First-principles data

Within DFT-r2SCAN, CdTe (cadmium telluride) (temperature: 300) is found to have a lattice thermal conductivity in its best direction at 300 K by the Boltzmann equation in r2SCAN of 6.09 W/(m K), a mean lattice thermal conductivity with one isotope of each element at 300 K by the Boltzmann equation in r2SCAN of 6.21 W/(m K), a share of the heat-carrying phonons' scattering that is by four-phonon collisions at 300 K by the Boltzmann equation in r2SCAN of 30 %, a free path beyond which half of the heat is carried at 300 K by the Boltzmann equation in r2SCAN of 180.2 nm, a lattice thermal conductivity along a at 300 K by the Boltzmann equation in r2SCAN of 6.09 W/(m K) and a lattice thermal conductivity along b at 300 K by the Boltzmann equation in r2SCAN of 6.09 W/(m K). When CdTe (F-43m) is measured, the thermal conductivity is 7.5 W/(m K) (300 K).